Computed values

Compound; Symmetry; Case; Theory; Result; experimental value
Pt₂Cu₅Ge; Pbam; Pd_Pt center, 1 out of 8; r2SCAN; "unit-cell parameter a 5.272 Å; length of lattice vector b 10.51 Å; c-axis lattice parameter 3.719 Å; average of the 12 shortest interatomic distances from the doping site 2.636 Å; relative change in volume per atom -0.103 %"; -
Sr₂Au₄InSn₃; C222; Pt_Au center (site 2 of 3), 1 out of 12; r2SCAN; "unit-cell parameter a 6.604 Å; length of lattice vector b 6.590 Å; c-axis lattice parameter 11.40 Å; average of the 4 shortest interatomic distances from the doping site 2.666 Å; relative change in volume per atom -0.491 %"; -
Sr₃Ta₄O₁₂; Im3̄; -; r2SCAN; unit-cell parameter a 7.988 Å; -
MoN; P63/mmc; Na substituting for Mo (site 1 of 2), 6.25% Na; r2SCAN; "unit-cell parameter a 2.854 Å; c-axis lattice parameter 11.34 Å; average of the 6 shortest interatomic distances from the doping site 2.252 Å; relative change in volume per atom 0.177 %"; -
Al; P4₁32; -; r2SCAN; "unit-cell parameter a 6.901 Å; ρ 2.727 g/cm3; mean nearest-neighbor separation 2.710 Å; minimum distance between any two atoms 2.633 Å"; Al (Fm-3m): density 2.7 g/cm³ (cast)
ScZnGaO4; R3m; P substituting for O (next to 3 Sc and 1 Zn), 1 in 16; r2SCAN; "unit-cell parameter a 3.310 Å; c-axis lattice parameter 26.28 Å; average of the 4 shortest interatomic distances from the doping site 2.461 Å; relative change in volume per atom 4.634 %"; -
TiCoSi₄; R3̄m; Al_Si center (6-fold site), 1 out of 16; r2SCAN; "unit-cell parameter a 3.634 Å; c-axis lattice parameter 22.95 Å; average of the 6 shortest interatomic distances from the doping site 2.452 Å; relative change in volume per atom 0.933 %"; -
Ir₃Pt; P4/mmm; -; r2SCAN; "unit-cell parameter a 2.730 Å; c-axis lattice parameter 7.769 Å; ρ 22.13 g/cm3; mean nearest-neighbor separation 2.701 Å; minimum distance between any two atoms 2.691 Å"; -
Au₈Cu; I4/mmm; -; r2SCAN; "unit-cell parameter a 8.748 Å; c-axis lattice parameter 3.984 Å; ρ 17.86 g/cm3; mean nearest-neighbor separation 2.833 Å; minimum distance between any two atoms 2.820 Å"; -
La₂RhIn₈; Cmmm; -; r2SCAN; "unit-cell parameter a 6.668 Å; length of lattice vector b 6.698 Å; c-axis lattice parameter 12.41 Å"; -
CaAlSiO4F; C2/c; -; HSE06; "unit-cell parameter a 6.460 Å; length of lattice vector b 8.497 Å; c-axis lattice parameter 6.958 Å"; a = 6.438 Å (295 K, powder XRD, on the paper's own axes)
Gd₂Ge₂O₇; C2/m; -; PBEsol; "unit-cell parameter a 7.074 Å; length of lattice vector b 9.222 Å; c-axis lattice parameter 4.971 Å; ρ 5.985 g/cm3; mean nearest-neighbor separation 1.850 Å; conventional unit cell angle β 101.9 degrees"; Gd2Ge2O7 (phase not stated): density 6.7 g/cm³
K₃ScF₆; C2/m; -; HSE06; "unit-cell parameter a 10.76 Å; length of lattice vector b 6.294 Å; c-axis lattice parameter 6.331 Å; ρ 2.579 g/cm3; mean nearest-neighbor separation 2.203 Å; conventional unit cell angle β 123.9 degrees"; -
HfZr3S4Se4; P3; -; r2SCAN+D3(BJ); "unit-cell parameter a 7.436 Å; c-axis lattice parameter 6.024 Å"; -
Ta₃W₃Mo₂; Amm2; Nb_Ta center (next to 2 Mo, 2 Ta and 4 W), 1 out of 12; r2SCAN; "unit-cell parameter a 4.533 Å; length of lattice vector b 9.070 Å; c-axis lattice parameter 6.404 Å; average of the 8 shortest interatomic distances from the doping site 2.772 Å; relative change in volume per atom 0.009 %"; -
ScInGa₂O₆; Cm; -; HSE06; "unit-cell parameter a 12.74 Å; length of lattice vector b 3.195 Å; c-axis lattice parameter 6.062 Å"; -
BeCd₄S₅; I4̄; Te_S center (next to 4 Cd), 1 out of 15; r2SCAN; "unit-cell parameter a 8.997 Å; c-axis lattice parameter 5.732 Å; average of the 4 shortest interatomic distances from the doping site 2.763 Å; relative change in volume per atom 2.178 %"; -
SrRh₂O₆; P3̄1m; Ni_Rh center, 1 out of 6; PBEsol; "unit-cell parameter a 5.127 Å; c-axis lattice parameter 5.209 Å; average of the 6 shortest interatomic distances from the doping site 1.849 Å; relative change in volume per atom -1.698 %"; -
AgCuSn; F4̄3m; Pb_Ag center, 1 out of 8; r2SCAN; "unit-cell parameter a 6.179 Å; average of the 4 shortest interatomic distances from the doping site 2.707 Å; relative change in volume per atom 2.666 %"; -
WOF₃; -; Ta_W center in a sheet, 1 out of 4; r2SCAN; "unit-cell parameter a 5.531 Å; length of lattice vector b 5.554 Å; z_max − z_min of the atomic positions 3.697 Å; average of the 6 shortest interatomic distances from the doping site 1.942 Å; relative change in area per atom 0.635 %"; -
Ge₅Si₃C₆; P1; -; r2SCAN; "unit-cell parameter a 3.239 Å; length of lattice vector b 4.748 Å; c-axis lattice parameter 11.98 Å"; -
Ru₄AuAl₅; P4/mmm; -; r2SCAN; "unit-cell parameter a 3.039 Å; c-axis lattice parameter 14.88 Å; ρ 8.898 g/cm3; mean nearest-neighbor separation 2.568 Å; minimum distance between any two atoms 2.493 Å"; -
rock salt UAs; -; Y_U center, 1 out of 16; PBEsol; "unit-cell parameter a 5.690 Å; average of the 6 shortest interatomic distances from the doping site 2.849 Å; relative change in volume per atom 0.170 %"; -
Hf₅Ge₃; P6₃/mcm; Nb_Hf center (8-fold site), 1 out of 20; r2SCAN; "unit-cell parameter a 7.946 Å; c-axis lattice parameter 5.518 Å; average of the 8 shortest interatomic distances from the doping site 2.781 Å; relative change in volume per atom -0.560 %"; -